Simulation summary

r²SCAN predicts that ordered RuGe0.75Si0.25 (space group R3, rhombohedral) (+2% biaxial strain in the (0001) plane) has a strain normal to the (0001) plane of -1.050 %.
GGA-PBE gives YAgOTe (space group R3m, rhombohedral) a mean Fermi velocity of 2.526 10⁵ m/s.
GGA-PBE gives MnCu7Sb4 (space group Amm2, orthorhombic) (+1% uniaxial strain along [001]) a density of states within about 0.4 eV of the Fermi level of 0.400 states/eV per atom, a spin polarisation near the Fermi level of -15.78 %, a largest spin moment on one atom of 3.174 μB, an energy relative to the unstrained cell of 0.439 meV/atom and a uniaxial stress, positive in tension of 0.921 GPa.
AM05 gives CaMnSSe (space group R3m, rhombohedral) (remark: not the ground state) a magnetic moment of 1.25 μB per atom.
rev-vdW-DF2 gives molybdic anhydride-II a calculated band gap of 1.75 eV. In experiments on MoO3 (Pnma), the optical gap is 3.05 eV (direct edge, optical spectra).
GGA-PBEsol gives TaWCrN3 (space group P-6, hexagonal) a formation energy of -0.63 eV per atom.
vdW-DF-C09 predicts that FeNi2O3 (space group P-3m1, trigonal) (+1.6% biaxial strain in the (10-10) plane) (remark: not the ground state) has a magnetic moment of 1.15 μB per atom.
MACE-MPA-0 (machine-learned potential) predicts that NaI (space group Fm-3m) has a volume of 34.9 Å³ per atom. When it is measured, the volume is 33.90 Å³/atom (diffraction).
GGA-PBE predicts that PbMgCdSn2S5 (space group Amm2, orthorhombic) has a density of 5.203 g/cm³, a mean distance to the nearest neighbour of 2.663 Å, a lattice constant a of 5.745 Å, a lattice constant b of 5.765 Å and a lattice constant c of 28.59 Å.
GGA-PBE gives Mg2Zn3O5 (space group R3m) a lattice constant a of 3.271 Å, a lattice constant c of 39.83 Å, a density of 4.383 g/cm³ and a mean distance to the nearest neighbour of 1.994 Å.
GGA-PBE gives a sheet of InAsS4 (+1% biaxial strain in its plane) a work function of 6.21 eV.
r²SCAN predicts that Cu2GaAlO4 (space group P-3m1) has a volume of 10.5 Å³ per atom.